Simulation summary

monoclinic MnGeSe₄ (P2/m) was studied in DFT (LDA), where its theoretical bandgap equals 0.00 eV.
The (110) surface plane of tetragonal Au₅Cu₄Ge (P4/mmm) (6.6 Å thick) was studied in DFT-PBEsol (remark: doubtful), where its average DOS within approximately ±0.2 eV of the Fermi level equals 0.383 states/eV per atom.
tetragonal Sc₂Pd₉Te (P4/mmm) was studied in SevenNet-0 (machine-learned potential), where its B_0 equals 133 GPa.
Measurements on Pb3Se2Br2 (cubic) find a band gap of 1.48 eV. Within DFT-HSE06, triclinic Pb₃Se₂Br₂ (P1̄) is found to have a theoretical bandgap of 1.76 eV.
Within Stillinger-Weber (force field), tetragonal Zn₄Se₂STe (I4̄2m) is found to have a B_0 of 76 GPa.
Ni_Ir in tetragonal LaTa₂Ir₂ (I4/mmm) (with 25% nickel) was studied in DFT-PBEsol, where its average DOS within approximately ±0.4 eV of the Fermi level equals 0.787 states/eV per atom.
Within DFT-HSE06, neutral Sb_As (site 3 of 4) in rhombohedral In₇P₂As₄Sb (R3m) (42-site supercell) is found to have a theoretical largest E_g near the Fermi energy of 0.250 eV and a theoretical occupied-unoccupied gap of 0.250 eV.
A (010) slab of HCdOF (ca. 11 Å thick, in the ordered crystal's own setting, outermost F sites occupied by Br) was studied in PBEsol+D3(BJ), where its E_vac − E_VBM equals 6.38 eV.
Within DFT-HSE06, the (100) surface plane of tetragonal BaPdGeSi₂ (I4mm) (8.8 Å thick) (remark: doubtful) is found to have an average DOS within approximately ±0.2 eV of the Fermi level of 0.301 states/eV per atom.
Within DFT-PBEsol, tetragonal KNaSmTaO₅ (P4/nmm) is found to have a largest single-site spin moment (m_max) of 4.994 μB.
The (110) surface plane of MnP-type palladium monogermanide (9.1 Å thick) was studied in SOGGA, where its average DOS within approximately ±0.2 eV of the Fermi level equals 0.351 states/eV per atom.
Ru_Co in tetragonal CaCo₂SiP (I4mm) (1 in every 10 substituted) was studied in DFT-HSE06, where its average DOS within approximately ±0.4 eV of the Fermi level equals 0.234 states/eV per atom.
Within vdW-DF2, the (100) surface of Ta2SnSe4 (Imm2) (5.1 Å film) is found to have an average DOS within approximately ±0.2 eV of the Fermi level of 0.408 states/eV per atom.
Within DFT-r2SCAN, the (112̄0) surface plane of trigonal GaAlAs₂ (P3̄m1) (7.5 Å thick) is found to have a surface energy σ of 0.26 J m-2.
Neutral Ag_Au (5-fold site) in tetragonal La₂Au₃AgSi₄ (P4̄m2) (30-site supercell) was studied in r2SCAN+rVV10, where its average DOS within approximately ±0.4 eV of the Fermi level equals 0.308 states/eV per atom.
Within DFT-HSE06, orthorhombic HgZn₂O₃ (Fdd2) is found to have a theoretical bandgap of 0.92 eV.
Within DFT-r2SCAN, neutral Teᵢ in tetragonal La₄AsTe₇ (P4̄m2) (24-site supercell) (remark: doubtful) is found to have an average DOS within approximately ±0.4 eV of the Fermi level of 0.283 states/eV per atom.
Cu_Zn in zinc metagermanate ilmenite (1 in every 8 substituted) was studied in AM05, where its theoretical largest E_g near the Fermi energy equals 1.417 eV and its theoretical occupied-unoccupied gap equals 0.000 eV.
Pd_Ag (site 2 of 2) in monoclinic PtAgO₂ (P2/m) (1 in every 6 substituted) was studied in DFT-HSE06, where its energy of substitution equals 0.34 eV.
Neutral V_Sr in cubic Ba₃SrAu₄ (Im3̄m) (32-site supercell) was studied in HSEsol, where its average DOS within approximately ±0.4 eV of the Fermi level equals 0.635 states/eV per atom.
monoclinic Al₄InGaP₄As₂ (Cm) was studied in MACE-MPA-0 (machine-learned potential), where its V/N equals 22.5 A^3/atom.
A sheet of InGa5Te4S2 (Cm) (2 layers) was studied in r2SCAN+D3(BJ), where its energy of cleavage equals 0.26 J m-2.
As substituting for Co in hcp Co (P63/mmc) (1 in 36) was studied in PBEsol+DMFT, where its largest local d moment surviving at long times in the paramagnet equals 0.739 μB and its maximum equal-time d-shell moment equals 1.614 μB.
Within PBEsol+DMFT, the (110) surface plane of cubic TiMnRuAl (F4̄3m) (8.4 Å thick) is found to have a theoretical bandgap of 0.00 eV.
monoclinic BaSb₂O₄ (C2/m) was studied in r2SCAN+D3(BJ), where its formation energy per atom equals -2.06 eV atom⁻¹.
Within DFT-HSE06, a (001) film of BaSnCuSe3 (about 9 Å thick (on the ordered crystal's own axes), with Te for the outermost Se) (remark: doubtful) is found to have an E_vac − E_F of 4.98 eV.
In the lab, undoped BeO (wurtzite, P63mc) shows a band gap of 10.6 eV. A neutral He interstitial in BeO (P63/m) (36-atom cell) was studied in DFT-PBEsol, where its theoretical largest E_g near the Fermi energy equals 6.761 eV and its theoretical occupied-unoccupied gap equals 6.761 eV.
The (001) surface plane of monoclinic Zr₂Ti₂C₃ (C2/m) (5.3 Å thick) was studied in WC, where its average DOS within approximately ±0.2 eV of the Fermi level equals 0.988 states/eV per atom.
Within DFT-PBEsol, tetragonal Mg₂AuGaSe₄ (I4̄2m) is found to have a lowest ω_opt(Γ) (< 0 if imaginary) of 18.91 cm^-1.
Neutral V_F (site 2 of 6) in triclinic Ag₃SbF₁₂ (P1̄) (32-atom supercell, referenced to the pure elements) was studied in DFT-r2SCAN, where its defect formation energy equals 1.88 eV.
Within DFT-r2SCAN, rhombohedral Mg₃Zn₈Al (R3m) (remark: doubtful) is found to have an average DOS within approximately ±0.4 eV of the Fermi level of 0.251 states/eV per atom.
Within SevenNet-0 (machine-learned potential), monoclinic TiCo₂Al₅ (P2/m) is found to have a V/N of 13.8 A^3/atom.